Calculated properties

| Crystal | Symmetry | System | expt. | Theory | Remark | Result |
|---|---|---|---|---|---|---|
| trigonal WGeSi₂O₈ | P3m1 | - | - | r2SCAN | - | mass density 3.006 g/cm^3; ⟨dNN⟩ 1.650 Å; lattice constant a 5.491 Å; cell length c 9.322 Å; average W-site bond length (4 nearest neighbors) 1.887 Å |
| moganite (SiO2) | C2/c | - | SiO2 (alpha, P3121): formation enthalpy = -910.94 kJ/mol (298 K) | SevenNet-0 (machine-learned potential) | - | formation energy -2.84 eV/atom |
| monoclinic Al₂Sc₅N₇ | C2/m | -1.5% biaxial strain in (001), no Poisson relaxation | - | PBEsol | - | computed VBM–CBM gap 0.22 eV |
| trigonal InBSb₂ | P3m1 | - | - | PBEsol | without LO-TO splitting | highest phonon wavenumber at q = 0 (without LO–TO splitting) 512 cm^-1 |
| monoclinic Ir₃Pt | P2/m | - | - | LDA | - | electronic density of states near the Fermi level (within about 0.2 eV) 1.306 states/eV per atom; Fermi velocity averaged over the Fermi surface 4.658 10⁵ m/s |
| monoclinic GaInO₃ | C2/m | - | - | r2SCAN | - | minimum distance from O to its nearest neighbors 1.833 Å; longest O bond length in the first coordination shell 2.366 Å |
| trigonal GeSi₂ | P3m1 | - | - | PBEsol | - | volume 20.8 Å^3/atom |
| orthorhombic ordered Ta₀.₅Nb₀.₅N | Imm2 | - | - | SevenNet-l3i5+D3(BJ) (machine-learned potential) | - | volume 10.7 Å^3/atom |
| rhombohedral ordered InTe₀.₁₂₅S₀.₁₂₅Se₀.₇₅ | R3m | (0001) biaxial strain, ε = -3% | - | PBE+D3 | - | computed VBM–CBM gap 0.85 eV |
| β-BiI | C2/m | - | band gap = 0.14 eV (ARPES on cleaved) | HSE06@PBE | - | computed VBM–CBM gap 1.17 eV |
| Zn2SSe | P3m1 | +1.5% biaxial strain in the (0001) plane | - | Stillinger-Weber (force field) | - | volume 21.8 Å^3/atom |
| tetragonal SnRuBa₂O₆ | P4/mmm | ε_[100] = +2%, uniaxial | - | HSE06 | - | computed VBM–CBM gap 0.00 eV |
| orthorhombic V₃CsF₁₀ | Pmma | - | - | PBE+U | - | maximum site-projected spin moment 1.900 Bohr magnetons |
| rock-salt InSb | Fm-3m | - | InSb (zincblende, F-43m): density = 5.7751 g/cm³ (300 K) | PBEsol | - | lattice constant a 6.039 Å; mass density 7.136 g/cm^3; ⟨dNN⟩ 3.019 Å |
| orthorhombic AuI₂Cl | Cmcm | under an applied pressure of 1.5 GPa | - | r2SCAN | - | volume 30.8 Å^3/atom |
| tetragonal SnHfO₄ | P4/mmm | - | - | r2SCAN | - | volume 10.8 Å^3/atom |
| In3AlB2N6 | Amm2 | - | - | vdW-DF | - | computed Eg^dir 0.244 eV |
| tetragonal ordered Si₀.₅Ge₀.₂₅Sn₀.₂₅ | P4̄m2 | (110) biaxial strain, ε = -1% | - | r2SCAN | without LO-TO splitting | highest phonon wavenumber at q = 0 (without LO–TO splitting) 387 cm^-1 |
| rhombohedral B₂NP | R3m | (0001) biaxial strain, ε = +2% | - | PBE | - | computed VBM–CBM gap 0.60 eV |
| cubic tantalum(IV) oxide | Pa3̄ | lattice fixed to that of RuO₂ | TaO2 (P42/mnm): band gap = 0.3 eV (film, spectroscopic ellipsometry) | HSE06 | - | computed VBM–CBM gap 0.00 eV |
| rhombohedral NbVLi₂O₆ | R3 | lattice fixed to that of Li₂TaNbO₆ | - | PBEsol | doubtful | electron effective mass 1.96 m0 |
| HgCdSeTe | Pmm2 | on the lattice of HgZnSeTe | - | mBJ | - | computed Eg^dir 0.743 eV |
| orthorhombic ordered Ge₀.₂₅Si₀.₇₅O₂ | Cmmm | +2.4% biaxial strain in (001), no Poisson relaxation | - | SevenNet-0 (machine-learned potential) | - | energy relative to the unstrained structure 15.40 meV/atom; ⟨σ∥⟩ (tension positive) 11.24 GPa |
| trigonal MoTaN₂ | P3̄m1 | - | - | SevenNet-l3i5 (machine-learned potential) | - | formation energy -0.54 eV/atom |
| trigonal CuAl₂ | P3̄m1 | (0001) biaxial strain, ε = +1% | - | WC | doubtful | energy relative to the unstrained structure 1.680 meV/atom |
| 3R-MoSSe | R3m | - | - | optB88-vdW | doubtful: it includes the strain energy of another functional's geometry | formation energy -0.84 eV/atom |
| TaSnS3Se | - | sheet, +1% biaxial strain in its plane | - | LDA | - | electronic density of states near the Fermi level (within about 0.2 eV) 0.366 states/eV per atom |
| rhombohedral Sc₃GaZn₂O₈ | R3̄m | - | - | PBEsol | - | static relative permittivity 15.5 |
| Ba3AgVO6 | R-3c | - | - | PBE+U | - | lattice constant a 10.09 Å; cell length c 12.17 Å |
| LiBiTeO6 | Imma | +1% biaxial strain in the (001) plane | - | PBEsol | - | energy relative to the unstrained structure 1.678 meV/atom; ⟨σ∥⟩ (tension positive) 1.694 GPa |
| monoclinic PtVS₄ | P2/m | - | - | PBE+D3(BJ) | - | electronic density of states near the Fermi level (within about 0.2 eV) 0.418 states/eV per atom; spin polarisation of the electronic states near the Fermi level 75.07 %; maximum site-projected spin moment 1.138 Bohr magnetons |
| rhombohedral Ag₄Se₃ | R3̄m | - | - | r2SCAN | doubtful: it includes the strain energy of another functional's geometry | formation energy -0.03 eV/atom |